Crystal, Space group, System, Method, Remark, Result, observed
alpha-titanium, -, +3% shear strain between [11-20] and [1-100], HSE06, without LO-TO splitting, highest zone-center phonon 183 cm-1, -
TiMnRhPb, "F-43m, No. 216", -, PBEsol, -, lowest optical phonon at the zone centre (negative if imaginary) 180.3 cm⁻¹, -
LuCoH6, R-3m, -, PBEsol, -, electron effective mass 0.65 m_e, -
Ti3AuN, Pm-3m, -, PBEsol, -, bulk modulus 198 GPa, -
FeB2 (iron diboride), "P6/mmm, No. 191", -, PBEsol, -, volume 7 Å³/atom, volume 8.12 Å³/atom (diffraction)
Sc3In2Al2N7, "R-3m, No. 166", -, r²SCAN, -, electron effective mass 0.46 m_e, -
Ta4GeSn3, P-43m, -, AM05, doubtful, density of states within about 0.2 eV of the Fermi level 1.047 states/eV per atom, -
NiNb, "P21/m, No. 11", -, vdW-DF-cx, -, lowest optical phonon at the zone centre (negative if imaginary) 113.0 cm⁻¹, -
VF5 (vanadium(V) fluoride), "Cc, No. 9", at 1.5 GPa, HSE06+D3(BJ), -, volume 13 Å³/atom, VF5 (Pnma) at ambient pressure: volume 14.16 Å³/atom (diffraction)
VRu2, "Immm, No. 71", -0.8% biaxial strain in the (100) plane, r²SCAN, without LO-TO splitting, highest zone-center phonon 239 cm-1, -
γ''-NbNi3, "I4/mmm, No. 139", -, PBEsol, -, resistivity from phonons at 300 K (in the basal plane) 9.071 μΩ cm; resistivity from phonons at 300 K (along c) 16.95 μΩ cm; electron-phonon coupling constant λ 0.168; electrons' mean free path at 300 K 13.20 nm, -
SrRh3Zn2, P6/mmm, -, optB88-vdW, -, formation energy -0.5 eV/atom, -
PbZn4SSe4, "I-4m2, No. 119", -, r2SCAN+rVV10, -, hole mass (harmonic mean over directions) 0.779 m_e, -
BiSbSSe2, P3m1, -, PBE0, -, calculated band gap 1.2 eV, -
Pt2Cu3, R-3m, -, HISS, -, volume 13 Å³/atom, -
zinc-blende gallium(III) antimonide, -, +2.4% biaxial strain in the (111) plane, PBEsol, -, "energy relative to the unstrained cell 9.821 meV/atom; mean in-plane stress, positive in tension 2.531 GPa", -